Computed values

- (010)-oriented h-TiAl2 surface, thickness t = 6.0 Å: r²SCAN (remark: doubtful: it includes the strain energy of another functional's geometry) γ_surf 1.7 J/m2
- GeBiSbTe4 (R3m): LDA electron band mass 0.09 mₑ
- ScInGa4Al6N12 (P1): LDA electron band mass 0.28 mₑ
- HgBa2CuO4 (P4/mmm): PBE (remark: doubtful) electronic density of states near the Fermi level (within about 0.4 eV) 0.091 states/eV per atom
- (11-20)-oriented CoCu surface (P-6m2), thickness t = 9.9 Å: MEAM (force field) γ_surf 1.7 J/m2
- Fe2CoNi (I-4m2): PBEsol unit cell dimension a 3.469 Å, c-axis length 7.212 Å, volumetric mass density 8.776 g/cc, avg. NN distance rNN 2.453 Å, separation of the closest pair of atoms 2.453 Å
- NaAgO (F-43m), (110) surface, 6.0 Å film: PBE+D3(BJ) theoretical direct band gap 0.457 eV
- ordered Si0.5Ge0.5 (Amm2), -1.2% in-plane biaxial strain, (100)-oriented (pseudocubic {110}): HSE06 theoretical largest energy gap near the Fermi level 0.973 eV, theoretical highest occupied to lowest unoccupied eigenvalue gap 0.973 eV; vs observed: Si0.5Ge0.5 (alloy, amorphous): optical gap 1.43 eV (film, hydrogenated a-Si,Ge:H, about 50 at.% Ge, magnetron sputtered, Tauc plot)
- half-Heusler LiCdAs (F-43m): rev-vdW-DF2 (remark: doubtful) G_Hill 25.40 GPa, modulus of elasticity (Hill average) 64.42 GPa, C11 75.72 GPa, C12 31.55 GPa, C44 27.89 GPa, Hill-averaged Poisson ratio 0.268
- (100)-oriented D022 tantalum trialuminide surface, thickness t = 5.8 Å: PET-OMat-S (machine-learned potential) γ_surf 2.0 J/m2
- (110)-oriented rock-salt lanthanum arsenide surface, thickness t = 11.0 Å: PET-OMAD-S (machine-learned potential) γ_surf 0.9 J/m2
- LiGaO2 (P41212), (001) surface, 9.6 Å film: PBEsol electron affinity 3.7 eV
- ordered In0.25Ga0.75Se (P3m1), Cl_Se defect (site 3 of 4), sublattice concentration 1/16: PBE+rVV10L (remark: doubtful: it includes the strain energy of another functional's geometry) substitutional energy 0.5 eV
- L12 AuCu3 (Pm-3m): PBEsol electronic density of states near the Fermi level (within about 0.2 eV) 0.282 states/eV per atom
- AlHf2VO8 (I-4): r²SCAN theoretical largest energy gap near the Fermi level 1.957 eV, theoretical highest occupied to lowest unoccupied eigenvalue gap 1.957 eV
- LiZnSb (lithium zinc antimonide) (P63mc), (11-20) surface, thickness t = 8.7 Å: PBE (remark: doubtful: it includes the strain energy of another functional's geometry) γ_surf 0.5 J/m2
- D03 Mg3La: PET-OMAD-S (machine-learned potential) volume 26 Å3/atom; vs observed: volume 26.16 Å³/atom (diffraction)
- Ge3N4 (germanium nitride) (I-43d), Va_N^× defect, 28-site supercell: PBEsol total magnetic moment per cell 0.925 μ_B, largest single-site spin moment (m_max) 0.106 μ_B
- Mg3CdF8 (Cmcm): PBEsol unit cell dimension a 6.359 Å, unit-cell parameter b 13.54 Å, c-axis length 6.687 Å
- alpha-cristobalite SiO2 (P41212): Tersoff (force field) volume 15 Å3/atom; vs observed: volume 14.27 Å³/atom (296 K, diffraction)
- YScIn2N4 (Cm): PBEsol unit cell dimension a 10.92 Å, unit-cell parameter b 3.308 Å, c-axis length 5.667 Å, volumetric mass density 6.892 g/cc, avg. NN distance rNN 2.280 Å, conventional-cell β 99.15 °
- (10-10)-oriented Mg2Sc surface (P63/mmc), thickness t = 8.3 Å: AM05 (remark: doubtful: it includes the strain energy of another functional's geometry) γ_surf 1.0 J/m2
- InSb (indium antimonide), film with its surfaces parallel to the (110) planes, ca. 11 Å thick: PBE0@PBE electron affinity 3.4 eV
- (11-20)-oriented ordered PbTe0.5S0.5 surface (R-3m), thickness t = 10.9 Å: optB88-vdW (remark: doubtful: it includes the strain energy of another functional's geometry) γ_surf 0.5 J/m2
- Ge5Si (Imm2): PET-OMat-S (machine-learned potential) volume 23 Å3/atom
- SrSi2 (strontium disilicide) (P-3m1): vdW-DF-cx (remark: doubtful: it includes the strain energy of another functional's geometry) enthalpy of formation -0.5 eV atom⁻¹; vs observed: SrSi2 (I41/amd): formation enthalpy -120.9 kJ/mol (298 K, Knudsen effusion mass spectrometry and weight loss)
- (001)-oriented FeSi-type cobalt monosilicide surface, thickness t = 11.0 Å: MS2 theoretical bandgap energy 0.0 eV
- Pd3CuSn4 (P-3m1): optB88-vdW electronic density of states near the Fermi level (within about 0.2 eV) 0.400 states/eV per atom
- BaFe2P2 (I4/mmm): LDA theoretical bandgap energy 0.0 eV
- ε-gallium selenide, Fe_Ga defect (site 2 of 2), sublattice concentration 1/16: r²SCAN+D3(BJ) unit cell dimension a 3.764 Å, c-axis length 15.88 Å, average distance from the dopant site to its 4 nearest neighbors 2.425 Å, relative variation of the volume per atom -0.584 %
- tetragonal zinc fluoride: PBEsol unit cell dimension a 4.711 Å, c-axis length 3.133 Å; vs observed: a = 4.703, c = 3.134 Å (296 K)
- ordered GaTe0.5Se0.5 (R3m), 2D sheet, 3 monolayers: PBEsol+D3(BJ)+SOC theoretical direct band gap 0.411 eV; vs observed: GaTe0.5Se0.5 (alloy, monoclinic, C2/m): band gap 1.8 eV (nanostructure, photoluminescence)